Computed values

With DFT-r2SCAN, we obtain for NaSiBS4 in #82 a net moment of 0.0 μB/atom.
Calculations on CsCdBrCl2 in #123 with DD-RSH-CAM with spin-orbit coupling yield a calculated excess of the least direct gap over the band gap by DD-RSH-CAM of 0.44 eV.
Calculations on zirconium oxysulfide (ZrOS) in #166 (compare: structure) with RPBE yield a volume in RPBE of 20.80 Å³ per atom and a formation energy in RPBE of -2.327 eV per atom. In the lab, ZrOS (P213) shows a volume of 15.40 Å³/atom (diffraction).
Calculations on TiNS4 in #2 with DFT-HSE06 yield a calculated band gap of 1.3 eV.